Simulation summary

- Pd₂P (Fm3̄m, cubic): r²SCAN+rVV10 computed band-gap energy 0.00 eV
- Ga₂Na₂S₂TeSe (Pm, monoclinic), keeping the In₂Ga₂S₂TeSe lattice: r²SCAN computed lowest direct bandgap 1.274 eV
- InAl3P2Sb2 (Cm), +2% biaxial strain in the (001) plane, other dimensions held: r²SCAN (remark: without LO-TO splitting) highest-frequency Γ mode without LO–TO splitting 399 cm^-1
- YOF (P2₁/c, monoclinic): HSE06 average volume per atom 14.2 Å³ per atom; vs lab value: YOF (R-3m): volume 13.10 Å³/atom (diffraction)
- Sc₂CaSrP₂O₂ (Pm, monoclinic): PBEsol S-wave velocity of the polycrystalline material 1.794 km/s, Debye temperature (elastic) 216.4 K
- CrVZr₂ (R3̄m, rhombohedral): r²SCAN density of states within about 0.4 eV of the Fermi energy 0.961 states/eV per atom, spin polarization near EF -37.26 %, maximum atom-resolved spin moment 3.169 μ_B
- MnSiO₃ (R3̄, rhombohedral): r²SCAN average volume per atom 9.4 Å³ per atom; vs lab value: MnSiO3 (P-1): volume 11.50 Å³/atom (diffraction)
- Ag₂Na₂Cl₃Br (P4/mmm, tetragonal): r²SCAN average volume per atom 22.5 Å³ per atom